First-principles data

| crystal | symmetry | functional | V/N [Å^3/atom] | expt. |
|---|---|---|---|---|
| cubic rhenium(VI) oxide | - | GGA-PBEsol | 13.1 | volume 13.02 Å³/atom (diffraction) |
| InCdAsS | #160 | HSE | 27.1 | - |
| ordered Ta0.5Nb1.5Ru3 | #38 | GGA-PBEsol | 15.3 | - |
| MgScCuZn | F-43m | PET-OMat-S (machine-learned potential) | 17.0 | - |
| Cd3Al2GaAs3Se3 | Cm | OFR2 | 25.0 | - |
| CdI2-type nickel(IV) oxide | - | BEEF-vdW | 10.9 | - |
| potassium rubidium tin iodide KRbSnI6 | #7 | MACE-MPA-0 (machine-learned potential) | 45.6 | - |
| aluminum phosphide AlP3 | #166 | GGA-PBEsol | 16.5 | - |
| Eu-Ir-Pt compound Eu2Ir3Pt | #166 | MACE-MPA-0 (machine-learned potential) | 18.9 | - |
| indium aluminum boride InAl2B | #12 | r²SCAN | 18.0 | - |
| ordered WMo2Al0.5Ga0.5 | #47 | vdW-DF2 | 16.3 | - |
| B2 AgLa | - | MACE-MPA-0 (machine-learned potential) | 28.1 | volume 26.58 Å³/atom (diffraction) |
| ZrTiI4 | Cm | MACE-MPA-0+D3(BJ) (machine-learned potential) | 30.9 | - |
| Ba-Mg compound Ba5Mg | #12 | r²SCAN | 57.9 | - |
| ordered Mg0.5Cd0.5Te | #26 | MACE-MPA-0+D3(BJ) (machine-learned potential) | 34.3 | - |
| lanthanum palladium phosphide La2Pd4P3 | #119 | r²SCAN | 18.9 | - |